{"compound": "InGaS3", "space_group": "Cm", "method": "PET-OMAD-S (machine-learned potential)", "incompressibility [GPa]": 58}
{"compound": "orthorhombic GeS", "space_group": "Pnma", "system": "2D slab, 3 layers", "method": "LDA", "E_vac − E_CBM [eV]": 3.9, "measured": "GeS (Pnma): electron affinity = 4.11 eV (photoemission ionisation energy minus band gap)"}